First-principles data

Calculations on SeO2 (P212121) with PBEsol (remark: doubtful) yield a lattice thermal conductivity (κxx + κyy + κzz)/3 at room temperature of 1.343 W/(m·K) and a Tr(κL)/3 at room temperature with zero isotopic mass variance of 1.347 W/(m·K). Calculations on L21 MnCo2Si (ε_biax = +0.5% in the (001) plane) with LDA yield a computed energy band gap of 0.00 eV. In experiments on unstrained MnCo2Si (full-Heusler, Fm-3m), the band gap is 0 eV (metallic, no gap). Calculations on BN (Fmm2) (+1.5% shear strain between [100] and [010]) with r²SCAN+rVV10 yield a strain energy of 0.075 meV/atom and a shear stress τ of 0.180 GPa. With WC, we obtain for Mg2Cd3Te5 (I-4m2) (+2.4% uniaxial strain along [100]) a strain energy of 2.062 meV/atom and a stress along the uniaxial loading direction (positive for tension) of 0.811 GPa. Calculations on In3Al2As5 (I-4m2) with r2SCAN yield an E_f of -0.47 eV/atom. With HSE06, we obtain for ordered In0.2Al0.8P (#44) (under +2.25% shear between [100] and [001]) a computed energy band gap of 2.10 eV. With PBEsol, we obtain for Ti3Ru4Cu (#166) an E_f of -0.47 eV/atom. Calculations on Sr2ScAgO4 (P4/mmm) (on the lattice of Ba2ScAgO4) with CAM-B3LYP yield a computed energy band gap of 6.33 eV. With MACE-MPA-0 (machine-learned potential), we obtain for NbRuFe4 (#216) an E_f of -0.08 eV/atom. Calculations on HfTi2In (P4/mmm) with optB88-vdW yield a density of states N(E) averaged over approximately EF ± 0.2 eV of 1.031 states/eV per atom. With SevenNet-0 (machine-learned potential), we obtain for YScAl2N4 (#160) a bulk elastic modulus of 235 GPa. Calculations on hcp Fe with PET-OMat-S (machine-learned potential) yield an atomic volume of 10.2 A^3/atom. Measurements on Fe (Im-3m) find a volume of 11.70 Å³/atom (8 K, diffraction).